First-principles data

When the BaPtSe2 (130) surface (Cmcm) is calculated with r²SCAN+rVV10, the work function φ is 3.55 eV. When RbAu (F-43m) is calculated with HSE, the calculated E_g^dir is 3.41 eV and the bandgap calculated with spin–orbit coupling (SOC) is 3.33 eV. When the neutral sulfur vacancy (VS) in AlSi2S (P-3m1) is calculated with HSE, the net magnetic moment of the vacancy supercell relative to the pristine supercell is 0.00 μ_B. When Y2MoO6 (C2) is calculated with r²SCAN+U, the magnetization M is 0.00 μ_B/atom. We ran r²SCAN on the HfAu8 (10-13) surface (P-31m) (remark: perhaps lowered by a distortion) and found that its surface energy is 0.93 J/m². We ran r²SCAN on Sr2Bi3FeO12 (P-31m) (element: O, face: (0 0 1)) and found that its formation energy of a surface O vacancy is 0.69 eV. We ran r²SCAN on Mo3OsPt2 (Pmma) and found that its calculated density is 16.00 g/cc, its energy relative to the most stable decomposition products is -27 meV per atom, its cohesive energy E_c is 6.30 eV/atom and its DOS(E_F) is 0.56 per eV per atom. When VSb2 (I4/mcm) (no spin) is calculated with r²SCAN, the calculated density is 8.11 g/cc, the cohesive energy E_c is 3.29 eV/atom and the DOS(E_F) is 0.754 per eV per atom. When the Ca3HfP2Se2 (10-116) surface (R-3m) is calculated with the study of adsorption in HSE06+D4 (starting from r²SCAN+rVV10's structures), the ΔE_ads(CO) at the HSE06-D4 level is -0.84 eV. We ran r²SCAN on Sc3CrO6 (R-3) and found that its bulk modulus is 192 GPa. We ran r²SCAN on G-phase Mn6Ni16Si7 and found that its elastic shear modulus is 93 GPa and its Young's modulus E is 238 GPa. Experimentally, Mn6Ni16Si7 (Fm-3m) has a Young's modulus of 220 GPa (polycrystal, Berkovich nanoindentation). When the Cu5InSi2Se8 (11-1) surface (P1) is calculated with r²SCAN, the surface energy is 0.36 J/m². When the BiRuS (221) surface (P2_13) is calculated with r²SCAN, the surface energy is 0.77 J/m². We ran a learned potential, on a structure that the potential relaxed and DFT didn't on TiNb3Al8 (P4/nmm) and found that its volume of the MLFF-optimized structure without DFT optimization is 15.98 Å3/atom, its E_f (MLIP energy and geometry, not DFT-relaxed) is -0.392 eV/atom and its ML-potential decomposition energy (negative if stable, structure relaxed by the potential and not by DFT) is 39 meV per atom. When CsPrF4 (R-3m) is calculated with r²SCAN+rVV10, the ΔH_f is -3.93 eV/atom. We ran r²SCAN on Zr2In (P6_3/mmc) and found that its elastic shear modulus is 50 GPa and its Young's modulus E is 130 GPa. We ran r²SCAN+U on Na2WO4 (Fd-3m) and found that its magnetization M is 0.00 μ_B/atom. We ran r²SCAN on Zr8GeSi7 (Pm) and found that its magnetization M is 0.00 μ_B/atom. We ran r²SCAN+U on RuO4 (C2/c) and found that its magnetization M is 0.00 μ_B/atom. We ran HSE on BaSrLaAlO5 (P4/nmm) and found that its calculated E_g^dir is 4.20 eV, its calculated density is 6.04 g/cc and its energy relative to the most stable decomposition products is 67 meV per atom. When Mg4SbTe2Br (I-42m) is calculated with r²SCAN+rVV10, the bulk modulus is 33 GPa. We ran r²SCAN+rVV10 on Cs2C2O4 (P2_1/c) and found that its ΔH_f is -1.72 eV/atom. We ran r²SCAN on the Mg11BeSnSi11As24 (110) surface (P1) (remark: may be polar) and found that its surface energy is 0.84 J/m². We ran GGA-PBEsol on Nb5H4S2 (I4/mmm) and found that its elastic shear modulus is 60 GPa and its Young's modulus E is 160 GPa. We ran r²SCAN+rVV10 on Hg9Cd9Zn2Te4S16 (P2) and found that its ΔH_f is -0.50 eV/atom. When K11La13N2S23 (Pm) is calculated with r²SCAN, the bulk modulus is 43 GPa. When Mg32TeSe25S6 (P-6m2) is calculated with r²SCAN, the ΔH_f is -1.46 eV/atom. When LuUO4 (I4_1/amd) is calculated with HSE, the calculated E_g^dir is 2.70 eV, the calculated density is 10.75 g/cc and the energy relative to the most stable decomposition products is 40 meV per atom. When NaMnAs (P4/nmm) is calculated with r²SCAN, the elastic shear modulus is 28 GPa and the Young's modulus E is 69 GPa. We ran r²SCAN on the (0001) surface of Ti3O (P-31c) and found that its surface energy is 1.97 J/m². When MgCdTe2 (R-3m) is calculated with r²SCAN+rVV10, the ΔH_f is -0.68 eV/atom. We ran r²SCAN on SrCa(O2)(OH)2 (P-1) and found that its ΔH_f is -2.02 eV/atom.